Simulation summary

Calculations on monoclinic Ti2Ru5Al3(1 1 0) (P2/m) (t_film = 5.5 Å) with HSE06 (remark: doubtful: it includes the strain energy of another functional's geometry) yield a surface energy γ of 3.01 J m-2.

Calculations on the (110) surface of MoNiAu2 (P4mm) (7.8 Å film) with PBEsol yield a surface energy γ of 1.85 J m-2.

Calculations on tetragonal Li4Ag3 (I4/mmm) with vdW-DF3-opt1 yield a density of states N(E) averaged over approximately EF ± 0.4 eV of 0.313 states/eV per atom.

With HSE06, we obtain for a Ge-on-Sb substitution (GeSb) (site 2 of 2) in trigonal In3AlAs2Sb2 (P3m1) (site fraction 1/8) a computed highest occupied to lowest unoccupied eigenvalue gap of 0.000 eV.

With WC, we obtain for a thin (110)-oriented layer of YScPd2 (thickness ~7 Å, Ni replacing the outermost Pd atoms) a WF of 2.80 eV.

With LDA, we obtain for a Cu-on-Al substitution (CuAl) (next to 6 Al and 6 Co) in hexagonal Co2Al5 (P63/mmc) (site fraction 1/20) a density of states N(E) averaged over approximately EF ± 0.4 eV of 0.388 states/eV per atom.

Calculations on monoclinic YLuGe2O7 (C2) with PBE0 yield a computed widest gap in the density of states around EF of 6.550 eV and a computed highest occupied to lowest unoccupied eigenvalue gap of 6.550 eV.

Calculations on the (110) surface of SrCaInN (Cmcm) (10.6 Å film) with r2SCAN yield a WF of 2.58 eV.

Calculations on tetragonal Sr2Sb2Te(1 0 0) (I4/mmm) (t_film = 8.6 Å) with HSE06 yield an E_vac − E_VBM of 4.58 eV.

With PBEsol, we obtain for orthorhombic MgCdZn4O6 (Cmmm) (remark: doubtful: it relaxed to a cell whose proportions differ from the given one's by over 8%) an enthalpy of formation of -1.52 eV per atom.

With r2SCAN, we obtain for hexagonal PdAu3 (P63/mmc) an enthalpy of formation of -0.08 eV per atom. Experimentally, PdAu3 (alloy, Fm-3m) has a formation enthalpy of -32 kJ/mol (298 K, direct reaction calorimetry).

With r2SCAN, we obtain for Re substituting for Se (site 2 of 2) in γ-GaSe (R3m) (1 in 14) (remark: doubtful: differences from other cells or methods may come from unequal k-meshes, smearings or other settings) a highest spin moment of any atom of 2.271 Bohr magnetons.

With PBEsol, we obtain for the (110) surface of Nb3Cr (Fm-3m) (9.0 Å film) a computed band gap Eg of 0.00 eV.

Calculations on a Nb-on-Ta substitution (NbTa) in triclinic TaSnPtS6 (P1) (site fraction 1/4) with optB88-vdW (remark: doubtful: it includes the strain energy of another functional's geometry) yield an energy of substitution of -0.15 eV.

With r2SCAN, we obtain for Co substituting for Cu (site 1 of 2) in Cu3BiS4 (I-42m) (16.7% Co) a lattice parameter a of 5.536 Å, a length of lattice vector c of 10.38 Å, a ⟨d⟩ from the doped site to its 4 NNs of 2.118 Å and a volume change per atom of -1.615 %.

Calculations on a Pt-on-Cu substitution (PtCu) in tetragonal Ti2CuSn (P4/mmm) (site fraction 1/8) with r2SCAN+SOC (remark: doubtful: it includes the strain energy of another functional's geometry) yield an energy of substitution of -1.52 eV.

Calculations on a Bi-on-Te substitution (BiTe) (next to 6 Li and 3 Na) in hexagonal NaLiTe (P-62m) (11.1% Bi doping) with HSE06 (remark: doubtful: the run may have ended in a false, metastable or unconverged electronic or spin state) yield a computed widest gap in the density of states around EF of 2.371 eV, a total magnetization of the cell of 0.250 Bohr magnetons and a highest spin moment of any atom of 0.089 Bohr magnetons.

Calculations on rhombohedral AlIn2Ga3PAs5 (R3) with rSCAN yield an atomic volume of 24.2 Å³ per atom.

Calculations on tetragonal YCo4Sn2Ge4(0 0 1) (I-42m) (t_film = 8.3 Å) with HSE06 yield a density of states N(E) averaged over approximately EF ± 0.2 eV of 0.318 states/eV per atom.

Calculations on a Mn-on-Mo substitution (MnMo) in hexagonal Mg2Mo3O8 (P63mc) (site fraction 1/6) with AM05+U (remark: doubtful: a label or description may not fit the structure that was computed) yield a total magnetization of the cell of 1 Bohr magnetons and a highest spin moment of any atom of 2.555 Bohr magnetons.

With r2SCAN+rVV10, we obtain for 1T-TaS2 (P-3m1) a lattice parameter a of 3.366 Å and a length of lattice vector c of 5.948 Å. Measurements on it find a = 3.36, c = 5.9 Å (octahedral coordination).

Calculations on a neutral Ru monovacancy (VRu) (site 1 of 3) in tetragonal Sc4Ru3Pd (P4/mmm) (pure-element reservoirs, 32-atom supercell) with r2SCAN+SOC yield an E_form of 1.94 eV.

Calculations on neutral antisite Zn on the Ca sublattice (ZnCa) in triclinic SrCaZn2As3 (P-1) (28-atom simulation cell) with r2SCAN yield a mean outward displacement of first-shell atoms from the defect site of -0.056 Å and a maximum host-atom displacement of 0.194 Å.

With sX-LDA, we obtain for NaCl-type BaPo(1 1 0) (t_film = 7.5 Å) a computed band gap Eg of 0.81 eV.

With HSE06+SOC, we obtain for a Cr-on-In substitution (CrIn) in InN (site fraction 1/24) (remark: doubtful) a total magnetization of the cell of 2.999 Bohr magnetons.

Calculations on a neutral P interstitial (P_i) in monoclinic NaInP (C2/m) (pure-element reservoirs, 36-atom supercell) with PBEsol (remark: doubtful) yield an E_form of 0.95 eV.

Calculations on hexagonal La3Ag2NiSn3 (P-62m) with BEEF-vdW yield a density of states N(E) averaged over approximately EF ± 0.4 eV of 0.712 states/eV per atom.

With optPBE-vdW, we obtain for an As-on-Si substitution (AsSi) (site 3 of 3) in orthorhombic Ca2RhPt3Si4 (C222) (site fraction 1/12) a density of states N(E) averaged over approximately EF ± 0.4 eV of 0.406 states/eV per atom.

Calculations on a sheet of SnZnSSe (R3m) (1 layer) with rSCAN (remark: doubtful: it includes the strain energy of another functional's geometry) yield an enthalpy of formation of -0.55 eV per atom.

Calculations on an As-on-Te substitution (AsTe) in trigonal Hf3S3Se2Te (P3m1) (site fraction 1/4) with TM yield a density of states N(E) averaged over approximately EF ± 0.4 eV of 0.132 states/eV per atom.

With HISS, we obtain for zircon-type EuCrO4(1 1 0) (t_film = 10.3 Å) a highest spin moment of any atom of 5.964 Bohr magnetons.

Calculations on a S-on-O substitution (SO) in orthorhombic Ba3SiO (Pnma) (site fraction 1/8) with r2SCANh yield a computed widest gap in the density of states around EF of 1.051 eV and a computed highest occupied to lowest unoccupied eigenvalue gap of 1.051 eV. Experiment gives undoped Ba3SiO (orthorhombic inverse perovskite, Pnma) a band gap of 0.62 eV (ceramic, 300 K, diffuse reflectance).